Calculated properties

| Formula | Symmetry | Case | Method | Remark | Computed bandgap [eV] | expt. |
|---|---|---|---|---|---|---|
| Al$_2$LaO$_6$Y | I$\bar{4}$2m | - | DFT-PBE | - | 3.70 | - |
| CuW3 | Fm-3m | - | RPBE | - | 0.00 | - |
| Ge$_3$N$_2$O$_3$ | Cmc2$_1$ | - | HSE06@PBE | - | 2.84 | - |
| zinc-blende CdS | F$\bar{4}$3m | - | DFT-HSE06 | - | 2.18 | band gap 2.4 eV (zincblende, 300 K, direct) |
| ordered Sn$_{0.5}$Ge$_{0.5}$S$_{0.25}$Se$_{0.75}$ | Pm | +3.6% shear strain between [010] and [001] | GW (G0W0 from PBE) | - | 0.85 | - |
| ordered Ca$_{0.5}$Sr$_{0.5}$TiO$_3$ | Pmm2 | - | DFT-PBE | - | 2.08 | - |
| InSbSe$_2$Te | R3m | - | HSE06@PBE | doubtful: the step to a band edge, which was taken from another method's bands, may not hold here | 0.29 | - |
| O$_3$PbTi | Pm$\bar{3}$m | on the lattice of PbHfO3 | revTPSS | - | 1.74 | - |
| Li2TaNbO6 | C2 | - | DFT-PBE | - | 3.81 | - |
| AlO$_3$Y | R$\bar{3}$c | - | PBE0@PBE | - | 7.77 | - |
| Al$_3$O$_6$Sc | R3 | - | GW (G0W0 from PBEsol) | - | 7.92 | - |
| monoclinic Cl$_6$K$_2$Sn | - | - | DFT-PBEsol | - | 2.86 | - |
| S$_2$W | P6$_3$/mmc | +2.4% biaxial strain in the (0001) plane | GW (G0W0 from PBE) | - | 1.23 | unstrained S2W (P63/mmc): band gap 1.4 eV (bulk, indirect) |
| alpha-SSn | - | - | PBE+rVV10L | - | 0.94 | band gap 1.1 eV (herzenbergite, indirect) |
| HfN$_2$W | P$\bar{6}$m2 | P-6m2 order with 62% unlike pairs | RPBE | - | 0.00 | - |
| Al$_3$Ni$_3$YZr$_2$ | Amm2 | - | DFT (LDA) | - | 0.00 | - |
| CCaN$_2$ | R$\bar{3}$m | +3% shear strain between [0001] and [1-100] | HSE06@PBE | - | 4.75 | - |
| rock-salt AgI | - | - | GW (G0W0 from LDA) | - | 1.81 | AgI (phase not stated): band gap 2.8 eV (direct) |
| cubic Cl$_3$CsPb | - | - | GW (G0W0 from LDA) | - | 3.21 | - |
| CuP$_2$ | P2$_1$/c | +2.25% shear strain between [010] and [001] | DFT-HSE06 | - | 1.49 | unstrained CuP2 (P21/c): band gap 1.55 eV (optical absorption edge at room temperature) |
| CsCl-type AlNi | - | - | rSCAN | - | 0.00 | band gap 0 eV (CsCl structure, metallic, no gap) |
| O$_6$Pb$_2$SnTi | P4/mmm | - | HSEsol | - | 3.30 | - |
| ordered Sn$_{0.75}$Si$_{0.25}$C | P$\bar{4}$3m | +0.8% biaxial strain in the (001) plane | DFT (LDA) | - | 1.63 | - |
| h-BN | P63/mmc | - | PBE0 | - | 5.55 | band gap 6.0 eV (hexagonal) |